Calculated properties

Al₄CuScGe₂ (space group R-3m, rhombohedral) by PET-MAD-S 1.6 (machine-learned potential) → volume 17.9 Å³ per atom
V₂Ti₃C₃N₂ (space group I4/mmm, tetragonal) by r2SCAN → volume 9.4 Å³ per atom
Ga₄B₃Sb₇ (space group R3, rhombohedral) by MACE-MPA-0 (machine-learned potential) → volume 24.3 Å³ per atom
Al₄Cu₅Pt (space group P3m1, trigonal) by SevenNet-l3i5 (machine-learned potential) → volume 13.8 Å³ per atom
GaAlPd₅Ca (space group Cmmm, orthorhombic) by PBEsol → volume 15.5 Å³ per atom
Ti2CuAl2 (space group R3m) by PBEsol → volume 15.5 Å³ per atom
Mg3ErTe4 (space group Cmmm) by PBEsol → volume 27.2 Å³ per atom
CoRu₇ (space group Fm-3m, cubic) by HSE06 → volume 12.9 Å³ per atom
Nb12As3P (space group Fm-3) by PBEsol → volume 16.2 Å³ per atom
ZrSiS (zirconium silicon sulfide) (space group P4/nmm, tetragonal), (110) in-plane biaxial strain of -3% by vdW-DF → volume 17.1 Å³ per atom; vs experiment: unstrained ZrSiS (P4/nmm): volume = 16.95 Å³/atom (diffraction)
Zr3NbAl2C2 (space group P3m1), +2% biaxial strain in the (0001) plane by PBEsol → volume 16.6 Å³ per atom
CuAu₇ (space group Fmmm, orthorhombic) by HSE12s → volume 17.0 Å³ per atom